DFT results

ScTiAl6 (space group Fm-3m) by PBEsol with the coupling to phonons -> Sommerfeld constant γ 8.40 mJ/(mol K²)
alpha-BeH2 (space group Ibam) by HSE06 -> theoretical band gap 6.72 eV
Lu2O2ICl (space group P4mm, No. 99) by r²SCAN -> conduction-band effective mass 0.51 m_e
caesium tetrathiomolybdate (space group Pnma, No. 62) by r2SCAN+rVV10 -> cell volume per atom 32.7 Å³/atom [experiment: volume 33.24 Å³/atom (diffraction)]
LaGa2 (space group P6/mmm) by PBE -> calculated density 6.38 g/cm^3, decomposition energy ΔE_d (compound minus competing phases) -67 meV per atom, cohesive energy 3.86 eV atom⁻¹, electronic DOS g(E_F) 0.53 per eV per atom
ZnGeCl4 (space group P2_1/c, No. 14) by r2SCAN+D4 -> lowest optical phonon frequency ω_opt(Γ) 26 cm⁻¹, maximum zone-center phonon frequency with LO-TO splitting 330 cm⁻¹, minimum principal static dielectric constant ε_s,min 7.33
LiTiON (space group Pmmn) by r²SCAN -> minimum CB to CB+1 separation ΔE_min around the CBM 2.21 eV, minimum VB1–VB2 splitting over states near the VBM 0.95 eV, average effective mass of the heavier carrier 0.39 m_e
sodium hydride (space group P6_3/mmc, No. 194) by HSE06 -> theoretical E_g^dir 5.09 eV
Li6Ba2Au (space group P4mm, No. 99), compare: mixture by PBEsol against the same mixture -> formation energy with respect to competing phases (PBEsol) 35 meV per atom
IBr (space group Cmcm) by HSE06 -> theoretical band gap 2.08 eV
sodium tellurate(VI) (space group Pbam, No. 55) by PBEsol -> calculated density 4.47 g/cm^3 [experiment: Na2TeO4 (orthorhombic, Pbcn): density 4.28 g/cm³ (measured density)]
Mg2PbP2 (space group P-3m1, No. 164) by r2SCAN+rVV10 -> ε(0) 46.9
YGaC (space group Cmcm) by r²SCAN -> calculated density 5.90 g/cm^3, decomposition energy ΔE_d (compound minus competing phases) 147 meV per atom, cohesive energy 5.30 eV atom⁻¹, electronic DOS g(E_F) 0.14 per eV per atom
LuPdAl (space group P-62m, No. 189) by r²SCAN -> fraction of incident solar radiation absorbed by a flat surface 38 %, −ε_1/ε_2 at 532 nm 0.05, R at 532 nm 47 %, T_vis (daylight, 10 nm thick film) 34 %
silver(I) sulfide (space group P2_12_12_1, No. 19) by r²SCAN -> magnetic moment per atom 0.00 μB per atom
CsBiO2 (space group C2/c) by r²SCAN (remark: without LO-TO splitting) -> highest optical phonon frequency at Γ 567 cm⁻¹